{"formula": "monoclinic CuMnV2Se7", "sg": "C2, monoclinic", "xc": "PET-OMat-S (machine-learned potential)", "compression modulus [GPa]": 36}
{"formula": "NaCl-type TcN", "xc": "vdW-DF2", "E_form [eV atom⁻¹]": 0.32}
{"formula": "orthorhombic TaNbO5", "sg": "Pmn2_1, orthorhombic", "case": "+1.5% biaxial strain in the (010) plane", "xc": "DFT-PBEsol", "E_strained − E_unstrained [meV/atom]": 8.533, "average in-plane stress (σxx + σyy)/2 (tensile > 0) [GPa]": 6.815}
{"formula": "FeRhO4", "case": "free-standing 2D crystal", "xc": "DFT-PBEsol", "calculated bandgap energy [eV]": 0.00}
{"formula": "WTaS4", "case": "sheet", "xc": "revPBE", "DOS within ~0.2 eV of EF [states/eV per atom]": 0.404}
{"formula": "rhombohedral LiBiH6", "sg": "R-3, rhombohedral", "xc": "AM05", "elastic constant C44 [GPa]": 11.42, "Poisson's ratio (Voigt–Reuss–Hill average)": 0.184, "vL (polycrystal) [km/s]": 2.167, "shear sound speed (polycrystalline) [km/s]": 1.349, "θD^el [K]": 201.3}
{"formula": "tetragonal VNbO4", "sg": "I-4m2, tetragonal", "case": "-1.5% uniaxial strain along [001]", "xc": "DFT-PBE", "calculated bandgap energy [eV]": 0.00}
{"formula": "trigonal Ge2Ga2Te5", "sg": "P-3m1, trigonal", "xc": "MACE-MPA-0 (machine-learned potential)", "remark": "doubtful: it includes the strain energy of another functional's geometry", "E_form [eV atom⁻¹]": -0.17}
{"formula": "orthorhombic Ag5NiSn2", "sg": "Pmm2, orthorhombic", "case": "+1% uniaxial strain along [100]", "xc": "DFT-PBEsol", "DOS within ~0.2 eV of EF [states/eV per atom]": 0.343}
{"formula": "C", "case": "free-standing 2D crystal, +1% uniaxial strain in its plane, at right angles to a shortest lattice vector, other dimensions held", "xc": "PW91", "remark": "doubtful: the k-mesh, or the interpolation on it, may be too coarse; without LO-TO splitting", "highest phonon wavenumber at q = 0 (without LO–TO splitting) [1/cm]": 1575}
{"formula": "A15 Mo3Ga", "sg": "Pm-3n, cubic", "xc": "DFT-PBEsol", "DOS within ~0.2 eV of EF [states/eV per atom]": 0.452}
{"formula": "hexagonal LaRu3Si2", "sg": "P6/mmm, hexagonal", "xc": "PET-MAD-S 1.6 (machine-learned potential)", "remark": "without LO-TO splitting", "highest phonon wavenumber at q = 0 (without LO–TO splitting) [1/cm]": 396}
{"formula": "hexagonal In3P2As", "sg": "P6_3mc, hexagonal", "xc": "DFT (LDA)", "E_form [eV atom⁻¹]": -0.20}
{"formula": "trigonal LaScO3", "sg": "P3m1, trigonal", "xc": "DFT-PBEsol", "effective mass of electrons [m₀]": 1.01}
{"formula": "rhombohedral PdIr", "sg": "R-3m, rhombohedral", "case": "+2.4% biaxial strain in the (0001) plane, other dimensions held", "xc": "DFT (r2SCAN)", "DOS within ~0.2 eV of EF [states/eV per atom]": 1.217, "mean Fermi velocity ⟨vF⟩ [10⁵ m/s]": 4.007, "E_strained − E_unstrained [meV/atom]": 31.15, "average in-plane stress (σxx + σyy)/2 (tensile > 0) [GPa]": 13.34}
{"formula": "orthorhombic Zr2SiN4", "sg": "Imma, orthorhombic", "xc": "PET-OMat-S (machine-learned potential)", "arithmetic mean of the Voigt and Reuss shear moduli [GPa]": 78.14, "isotropic Young's modulus in the Voigt–Reuss–Hill (VRH) scheme [GPa]": 205.9, "Poisson's ratio (Voigt–Reuss–Hill average)": 0.318, "vL (polycrystal) [km/s]": 7.448, "shear sound speed (polycrystalline) [km/s]": 3.850, "θD^el [K]": 560.6}
{"formula": "2H-CuAlO2", "case": "+1.2% biaxial strain in the (0001) plane", "xc": "DFT (r2SCAN)", "static k value": 9.1, "lab value": "unstrained CuAlO2 (R-3m): static permittivity = 9.3 (single crystal, in the basal plane, infrared reflectance and fringe fit)"}
{"formula": "zinc blende AlAs", "sg": "F-43m, cubic", "case": "-3% biaxial strain in the (001) plane", "xc": "DFT-PBE", "E_strained − E_unstrained [meV/atom]": 15.13, "average in-plane stress (σxx + σyy)/2 (tensile > 0) [GPa]": -3.524}
{"formula": "cubic Mn3S4", "sg": "Fd-3m, cubic", "xc": "PET-OMat-S (machine-learned potential)", "remark": "not the ground state", "arithmetic mean of the Voigt and Reuss shear moduli [GPa]": 22.41, "isotropic Young's modulus in the Voigt–Reuss–Hill (VRH) scheme [GPa]": 50.16, "elastic constant C11 [GPa]": 33.16, "elastic constant C12 [GPa]": 16.34, "elastic constant C44 [GPa]": 42.14, "Poisson's ratio (Voigt–Reuss–Hill average)": 0.119}
{"formula": "trigonal BaSrMg4Sb4", "sg": "P-3m1, trigonal", "xc": "PET-MAD-S 1.6 (machine-learned potential)", "arithmetic mean of the Voigt and Reuss shear moduli [GPa]": 25.79, "isotropic Young's modulus in the Voigt–Reuss–Hill (VRH) scheme [GPa]": 62.92, "elastic constant C11 [GPa]": 71.76, "elastic constant C12 [GPa]": 21.57, "elastic constant C13 [GPa]": 20.40, "elastic constant C33 [GPa]": 68.91}
{"formula": "tetragonal LaZn2SnAs", "sg": "P4/nmm, tetragonal", "xc": "PET-OMat-S (machine-learned potential)", "E_form [eV atom⁻¹]": -0.48}
{"formula": "CdZnTe2", "sg": "P3m1", "xc": "PBEsol+D3(BJ)", "E_form [eV atom⁻¹]": -0.17}
{"formula": "tetragonal BaTe2", "sg": "I4/mcm, tetragonal", "case": "-1% biaxial strain in the (001) plane", "xc": "DFT-PBEsol", "strain perpendicular to the (001) plane [%]": 0.909}
{"formula": "tetragonal KCoF3", "sg": "P4/mmm, tetragonal", "case": "-0.8% uniaxial strain along [110]", "xc": "DFT-PBEsol", "maximum spin magnetic moment on a single atom [μ_B]": 2.515, "E_strained − E_unstrained [meV/atom]": 0.288, "uniaxial stress σ (positive in tension) [GPa]": -0.715, "lab value": "unstrained KCoF3 (P4/mmm): ordered moment = 3.33 μB (powder, for Co, neutron diffraction)"}
{"formula": "tetragonal YPt2Ga2", "sg": "I4/mmm, tetragonal", "case": "on the lattice of YPt2Si2", "xc": "DFT-PBE", "calculated bandgap energy [eV]": 0.00}
{"formula": "rhombohedral MgInAlO4", "sg": "R3m, rhombohedral", "xc": "DFT-PBE", "remark": "doubtful: it includes the strain energy of another functional's geometry", "E_form [eV atom⁻¹]": -2.37}
{"formula": "orthorhombic CdHgSSe", "sg": "Pmm2, orthorhombic", "xc": "DFT (LDA)", "compression modulus [GPa]": 60}
{"formula": "rhombohedral ZnNiC2O6", "sg": "R-3, rhombohedral", "xc": "vdW-DF-cx", "net magnetic moment μ [μB per atom]": 0.20}
{"formula": "YIn3N4", "sg": "Pm-3m", "xc": "LAK", "calculated bandgap energy [eV]": 0.21}
{"formula": "hexagonal Ni7AuIn4", "sg": "P-6m2, hexagonal", "xc": "DFT-PBEsol", "E_form [eV atom⁻¹]": 0.00}
{"formula": "trigonal GePbCSn", "sg": "P3m1, trigonal", "xc": "DFT-PBEsol", "cell volume per atom [Å³ per atom]": 22.1}
{"formula": "orthorhombic ZrGeO4", "sg": "Pmn2_1, orthorhombic", "case": "-1.5% biaxial strain in the (100) plane", "xc": "MS2", "effective mass of electrons [m₀]": 0.40}